| Compound | Space group | System | lab value | Theory | Result |
|---|---|---|---|---|---|
| MgAu2In | Fm-3m | - | - | revTPSS | formation energy per atom -0.38 eV atom⁻¹ |
| Rh₂USi₂ | Fmmm | - | Rh2USi2 (I4/mmm): ordered moment = 1.96 μB (powder, for U, 4.2 K, neutron diffraction) | r²SCAN | D(E) averaged from about 0.4 eV below to about 0.4 eV above E$_{F}$ 0.628 states/eV per atom; largest local spin magnetic moment μ$_{spin}$ 2.289 Bohr magnetons |
| MnPd4Pt | C2/m | +3% biaxial strain in the (001) plane | - | mTASK | total magnetic moment per atom 0.00 Bohr magnetons per atom |
| Pr$_{2}$O$_{2}$Te (praseodymium oxytelluride) | No. 164 | - | - | PBEsol | D(E) averaged from about 0.2 eV below to about 0.2 eV above E$_{F}$ 2.579 states/eV per atom; spin polarization near the Fermi level 100 %; largest local spin magnetic moment μ$_{spin}$ 1.866 Bohr magnetons |